formula  space group  system  theory  remark  result  experiment
Mo2PtS6  C2/m  -  rVV10  -  theoretical density 5.596 g/cm3; mean nearest-neighbor separation 2.410 Å; lattice parameter a 13.08 Å; b 3.388 Å; c 8.038 Å; angle between the a and c axes of the conventional cell 105.1 °  -
wurtzite ZnS  P63mc  -3% uniaxial strain along [1-100]  WC  -  mean atomic volume 19.0 Å^3/atom  unstrained ZnS (P63mc): volume = 19.81 Å³/atom (diffraction)
SbAl3As4  P3m1, no. 156  -  SOGGA  without LO-TO splitting  highest Γ-point phonon frequency 360 1/cm  -
CN  Pnnm, no. 58  biaxially strained by +1% in the (010) plane, cell otherwise fixed  r2SCAN  -  strain energy per atom 3.911 meV/atom; average in-plane stress (tensile positive) 10.69 GPa  -
In2Mg2CaBa  P-3m1, no. 164  -  HSE06  -  bulk modulus B 31 GPa  -
Zn4SrBaO6  C2/m, no. 12  -  HSE06  doubtful: it includes the strain energy of another functional's geometry  mixing energy relative to SrZn2O3 and BaZn2O3 in the Immm structure 8.756 meV/atom  -
L12 TiPt3  Pm-3m, no. 221  -  BEEF-vdW  -  calculated energy band gap 0.00 eV  -
AuRhIn2  P4/mmm  -  optB86b-vdW  -  D(E) averaged from about 0.2 eV below to about 0.2 eV above E_F 0.465 states/eV per atom; ⟨v_F⟩ 6.564 10⁵ m/s  -
AgO  P42/mmc  -  MACE-MPA-0 (machine-learned potential)  -  enthalpy of formation -0.23 eV/atom  AgO (P21/c): formation enthalpy = -12 kJ/mol (at 298 K)
Rh2RuScB  P4/mmm, no. 123  -  r2SCAN  -  ρλ along the c-axis 10.23 10⁻¹⁶ Ω m²  -
BeSrSbH  P3m1, no. 156  -  HSE06  -  calculated lowest direct band-gap energy E_dir 2.755 eV  -
Cu2AuPSe4  I-42m, no. 121  -  HSE06  -  mean atomic volume 21.8 Å^3/atom  -
PtNiMo2Ti8  I4/mmm, no. 139  under biaxial strain of -1.5% in the (100) plane  PET-OMAD-S (machine-learned potential)  -  strain energy per atom 4.227 meV/atom; average in-plane stress (tensile positive) -3.034 GPa  -
TiCoGe  P-62m  +3.6% biaxial strain in the (0001) plane  HSE06  -  calculated energy band gap 0.00 eV  -
Pd2Ga3  P-3m1  on the lattice of Pd2Al3  HSE06  -  minimum optical phonon frequency ω_min at the Γ point (imaginary modes negative) 100.3 1/cm  -
AlCo2Ta  Fm-3m, no. 225  under biaxial strain of -2.25% in the (001) plane  TASK  -  calculated energy band gap 0.00 eV  -